Computed values

## NbRh2Co (P4/mmm)
PET-OMat-S (machine-learned potential) results
bulk modulus B_0: 231 GPa

## MgNiC2 (P4/nmm)
PET-OMat-S (machine-learned potential) results
bulk modulus B_0: 135 GPa

## Mo3Rh2Ni (P-6m2)
DFT-r2SCAN results
bulk modulus B_0: 267 GPa

## Hf2TiNi4Ge4 (Immm)
MACE-MPA-0 (machine-learned potential) results
bulk modulus B_0: 160 GPa

## Ba3AsClBr2 (P4/mmm), with the lattice vectors of Sr3AsClBr2
DFT-r2SCAN results
bulk modulus B_0: 57 GPa

## Sr2Cu2SiGe3 (Amm2)
DFT-PBEsol results
bulk modulus B_0: 72 GPa

## WCuAl (Imma)
MACE-MPA-0 (machine-learned potential) results
bulk modulus B_0: 216 GPa

## MnRu3Al2 (P4/mmm)
SevenNet-l3i5 (machine-learned potential) results
remark: not the ground state
bulk modulus B_0: 218 GPa

## LaFe (Cmcm)
MACE-MPA-0 (machine-learned potential) results
bulk modulus B_0: 33 GPa

## TiMo2TaSi4 (Pmm2)
SevenNet-0 (machine-learned potential) results
bulk modulus B_0: 223 GPa

## YRu (P63/mmc)
DFT-HSE06 results
bulk modulus B_0: 108 GPa

## ZnIn2SnN4 (Pm), on the lattice of ZnGa2SnN4
DFT-r2SCAN results
bulk modulus B_0: 274 GPa

## Ag3CuRu2 (Amm2)
SevenNet-l3i5 (machine-learned potential) results
bulk modulus B_0: 142 GPa

## Zr3AlP (Cmcm)
DFT-PBEsol results
bulk modulus B_0: 111 GPa

## NbV2Si (Ama2)
PET-MAD-S 1.6 (machine-learned potential) results
bulk modulus B_0: 173 GPa

## Au2InSn (R3m)
MACE-MPA-0 (machine-learned potential) results
bulk modulus B_0: 53 GPa

## potassium hexafluorouranate(IV) (P-62m)
DFT-PBEsol results
bulk modulus B_0: 49 GPa

## tin(II) oxide (Pnma)
rev-vdW-DF2 results
bulk modulus B_0: 18 GPa
expt.: SnO (P4/nmm): bulk modulus 35 GPa (powder, energy-dispersive X-ray diffraction under pressure)

## titanium(IV) oxide (Fd-3m)
DFT (LDA) results
bulk modulus B_0: 101 GPa
expt.: TiO2 (rutile, P42/mnm): bulk modulus 215.5 GPa (adiabatic, ultrasonic)

## NbNi2Al (P4/mmm), on the lattice of NbPd2Al
DFT-r2SCAN results
bulk modulus B_0: 87 GPa

## TiPt4Cu (F-43m)
DFT-PBEsol results
remark: doubtful
bulk modulus B_0: 221 GPa

## ScPt2Sn (Cmcm)
DFT-PBEsol results
bulk modulus B_0: 144 GPa

## NaLaZr2O6 (R3)
SevenNet-0+D3(BJ) (machine-learned potential) results
bulk modulus B_0: 131 GPa

## Co2Cu3Fe3 (Pm)
PET-OMat-S (machine-learned potential) results
bulk modulus B_0: 160 GPa

## Ta7Pd6 (R-3m)
EAM (force field) results
bulk modulus B_0: 193 GPa

## Ti2Ag5 (R-3m)
MACE-MPA-0 (machine-learned potential) results
bulk modulus B_0: 88 GPa

## MnNi2Mg3 (P4/mmm)
DFT-PBEsol results
remark: not the ground state
bulk modulus B_0: 76 GPa

## FeAlGe (P4/nmm)
SevenNet-0 (machine-learned potential) results
bulk modulus B_0: 117 GPa

## Sc3O (R-3c)
SevenNet-l3i5 (machine-learned potential) results
bulk modulus B_0: 120 GPa

## Ag2CaCl4 (C2/m), with the lattice vectors of Ag2CaBr4
DFT-PBEsol results
bulk modulus B_0: 9 GPa

## Rb2Cd2AsBi (P4mm)
DFT-r2SCAN results
bulk modulus B_0: 23 GPa

## FeRhNi2 (P4/mmm)
DFT-PBEsol results
bulk modulus B_0: 228 GPa